Formula	Space group	Case	Functional	Result	observed
hcp elemental iron	P6$_{3}$/mmc, #194	+1% uniaxial strain along [1-100]	HSEsol	volume 9.4 Å³ per atom	unstrained Fe (Im-3m): volume = 11.70 Å³/atom (8 K, diffraction)
Mg$_{2}$NiS$_{4}$	Imma, #74	-	PBEsol+DMFT	largest lasting moment of a d shell in the paramagnet 0.092 μB; largest instantaneous moment of a d shell 1.042 μB; mass enhancement of the quasiparticles 1.065	-
Ba2LaRuO6	R-3	+1% uniaxial deformation along [0001]	HSE06	lattice constant a 6.040 Å; lattice constant c 14.78 Å; density 6.513 g/cm³; mean distance to the nearest neighbour 2.154 Å; shortest distance from Ru to its first shell of neighbours 1.951 Å; longest distance from Ru to its first shell of neighbours 1.951 Å	-
Sc$_{4}$Fe	I4/m, #87	+3% uniaxial strain along [001]	TASK	density of states within about 0.2 eV of the Fermi level 0.829 states/eV per atom	-
half-Heusler YNiSb	-	+0.8% biaxial strain in the (001) plane	LDA	calculated band gap 0.24 eV	-
Mo$_{2}$As$_{2}$P	Imm2, #44	Imm2 order with 30% unlike pairs	HISS	density of states within about 0.4 eV of the Fermi level 0.186 states/eV per atom	-
Pb$_{3}$RuFe$_{2}$O$_{9}$	P4/mmm, #123	-	PBEsol	density 9.371 g/cm³; mean distance to the nearest neighbour 2.067 Å; lattice constant a 3.822 Å; lattice constant c 11.87 Å; mean distance from the Pb site to its 12 nearest neighbours 2.738 Å	-
CoPt$_{2}$Pd$_{2}$	I4/mmm, #139	at 15 GPa	PBEsol	magnetic moment 0.57 μB per atom	-
Rb3VSeTe3	R3m	-	r²SCAN	hole mass (harmonic mean over directions) 0.837 m_e; elastic constant C11 16.38 GPa; elastic constant C12 10.35 GPa; elastic constant C13 9.21 GPa; elastic constant C33 24.66 GPa	-
Zn$_{4}$S$_{2}$SeTe	P3m1, #156	+1% uniaxial strain along [0001]	Stillinger-Weber (force field)	volume 23.1 Å³ per atom	-
Au3Cd	I4/mmm	-	r²SCAN	volume 18.1 Å³ per atom	Au3Cd (P4/mmm): volume = 17.46 Å³/atom (diffraction)
GaSiO$_{3}$	P$\bar{3}$1m, #162	+0.75% shear strain between [1-100] and [0001]	PBEsol	hole mass (harmonic mean over directions) 0.575 m_e; energy relative to the unstrained cell 0.086 meV/atom; shear stress 0.312 GPa	-